DFT results

We ran DFT (PBE) on La2ScGaO6 in P4/mmm and found that its volume is 13 Å³/atom.

We ran revTPSS on SiSn in P63/mmc and found that its calculated band gap is 0.0 eV.

We ran DFT-LDA on TiFePtNi in #47 (on the lattice of MnFePtNi) and found that its density of states within about 0.2 eV of the Fermi level is 0.713 states/eV per atom, its mean Fermi velocity is 2.861 10⁵ m/s, its spin polarisation near the Fermi level is -38.86 % and its largest spin moment on one atom is 1.483 μB.

When Ba2PbAs2 in #36 is calculated with PET-OMat-S (machine-learned potential), the volume is 35 Å³/atom.

When WReTe4 in #187 (at 3 GPa) is calculated with rev-vdW-DF2, the density of states within about 0.2 eV of the Fermi level is 0.625 states/eV per atom.

When GaAlPSb in #25 (+2.25% shear strain between [010] and [001]) is calculated with DFT (PBEsol), the calculated smallest direct gap is 0.313 eV.

When copper manganese tin selenide (Cu2MnSnSe4) in #121 (on the lattice of Cu2MnSnS4) is calculated with DFT (PBE), the net moment is 0.6 μB/atom.

We ran DFT (PBE) on rhombohedral LaGaO3 in R-3c (started as R3c) and found that its density is 6.992 g/cm³, its mean distance to the nearest neighbour is 2.087 Å, its lattice constant a is 5.600 Å, its lattice constant c is 13.46 Å and its shortest distance from Ga to another atom is 2.006 Å. Measurements on it find a = 5.543, c = 13.437 Å (trigonal). Measurements on LaGaO3 (perovskite, Pnma) find a density of 7.208 g/cm³ (from unit-cell volume).

When VSSe in #187 (no spin) is calculated with PBE+D3(BJ), the volume is 18 Å³/atom.

When cadmium monosulfide (CdS) in #187 is calculated with PBE+D3, the volume is 21 Å³/atom. In the lab, CdS (F-43m) shows a volume of 24.81 Å³/atom (diffraction).

When HfTiTaN3 in #164 (P-3m1 order with 33% unlike pairs) is calculated with DFT-LDA, the volume is 10 Å³/atom.

We ran DFT (r2SCAN) on Ta2W3CN4 in #139 (on the lattice of Ta2Nb3CN4) and found that its density of states within about 0.2 eV of the Fermi level is 0.561 states/eV per atom.

We ran PBE+U on MgGdAl2 in #62 and found that its energy of formation is -0.3 eV/atom.

We ran DFT (PBEsol) on NbBi2O6 in #61 and found that its lattice constant a is 5.385 Å, its lattice constant b is 5.415 Å, its lattice constant c is 16.63 Å, its density is 8.313 g/cm³ and its mean distance to the nearest neighbour is 2.088 Å. When NbBi2O6 (Pbca) is measured, a = 5.426, b = 16.656, c = 5.428 Å (295 K, diffraction, on the paper's own axes).

We ran DFT (PBEsol) on WMoIrCoCu4 in #38 (+0.5% biaxial strain in the (001) plane) and found that its density of states within about 0.2 eV of the Fermi level is 0.955 states/eV per atom, its energy relative to the unstrained cell is 0.621 meV/atom and its mean in-plane stress, positive in tension is 1.592 GPa.

When NbMoRuCo in #47 (-1.2% biaxial strain in the (001) plane) is calculated with DFT (PBEsol), the volume is 14 Å³/atom.

We ran DFT (PBEsol) on Al2Cu in #164 (+4.5% biaxial strain in the (11-20) plane, other dimensions held) (remark: without LO-TO splitting) and found that its top optical phonon is 280 cm-1.

We ran DFT (r2SCAN) on Co2InSb in #225 (at 4 GPa) and found that its net moment is 0.5 μB/atom.

When WTi2VO8 in C222 (+3.6% uniaxial strain along [010]) is calculated with DFT (PBEsol), the calculated band gap is 0.0 eV.

When hafnium(IV) oxide (HfO2) in #12 is calculated with DFT (r2SCAN), the volume is 14 Å³/atom. When HfO2 (P21/c) is measured, the volume is 11.53 Å³/atom (diffraction).

When ScGaO3 in #161 (-3% uniaxial strain along [0001]) is calculated with PW91, the calculated band gap is 4.1 eV.

When a freestanding sheet of plumbous oxide (PbO) is calculated with hybrid DFT (HSE06), the calculated smallest direct gap is 3.476 eV.

We ran DFT (PBE) on a freestanding sheet of dibismuth triselenide (Bi2Se3) and found that its ionization energy is 6.0 eV.

When 1T-tantalum(IV) selenide is calculated with PBE+D3(BJ), the bulk modulus is 49 GPa. In experiments on TaSe2 (phase not stated), the bulk modulus is 44 GPa.